Cs2Hg2CdTe3S in C2/m was studied in HSE06, where its computed min. direct gap equals 2.19 eV and its computed E_gap with SO coupling equals 1.99 eV. Experiment gives SiS2 (orthorhombic, Ibam) a density of 2.04 g/cm³. SiS₂ in Pna2₁, no. 33 was studied in HSE06, where its computed min. direct gap equals 4.34 eV, its density equals 2.27 g/cc and its energy relative to the most stable decomposition products equals 83 meV/atom. Within HSE06, HgTe2 in P3221 is found to have a computed min. direct gap of 1.44 eV. the cesium potassium indium antimonide CsKIn₂Sb₈ in C2, no. 5 was studied in HSE06, where its computed min. direct gap equals 1.59 eV. YBaKRbSe₃I in P2₁/m, no. 11 was studied in HSE06, where its computed min. direct gap equals 2.87 eV. Cs2Pb2O3 in R-3m was studied in HSE06, where its computed min. direct gap equals 2.09 eV, its computed E_gap with SO coupling equals 1.56 eV, its density equals 6.23 g/cc and its energy relative to the most stable decomposition products equals 13 meV/atom. Measurements on InP (P63mc) find a band gap of 1.42 eV (nanostructure, 300 K, photoluminescence). wurtzite InP in P63mc was studied in HSE06, where its computed min. direct gap equals 1.48 eV. Within r2SCAN, GeSi3C4 in Pmn21 is found to have a computed min. direct gap of 2.97 eV. Within HSE06, CrCaKO₄F in C2/c, no. 15 is found to have a computed min. direct gap of 4.46 eV. AgBe2InTe4 in I-42m was studied in HSE06, where its computed min. direct gap equals 2.06 eV, its density equals 5.61 g/cc and its energy relative to the most stable decomposition products equals 60 meV/atom. L-SbOF was studied in r2SCAN, where its computed min. direct gap equals 3.91 eV. AlHg₄Tl₂Br₃Cl₆ in P1, no. 1 was studied in HSEsol, where its computed min. direct gap equals 3.91 eV, its computed E_gap with SO coupling equals 3.74 eV, its density equals 5.50 g/cc and its energy relative to the most stable decomposition products equals 29 meV/atom. Within HSE06, CdIn6Sb4Se4 in F-43m is found to have a computed min. direct gap of 0.22 eV. Within HSE06, Pt2GeP2S in Pc is found to have a computed min. direct gap of 2.04 eV, a density of 9.57 g/cc and an energy relative to the most stable decomposition products of 15 meV/atom. SrGa2Si2As2 in R-3m was studied in HSE06, where its computed min. direct gap equals 0.89 eV. Mg₂Ga₂C₅N₁₀ in P-1, no. 2 was studied in r2SCANh, where its computed min. direct gap equals 4.09 eV and its density equals 3.08 g/cc.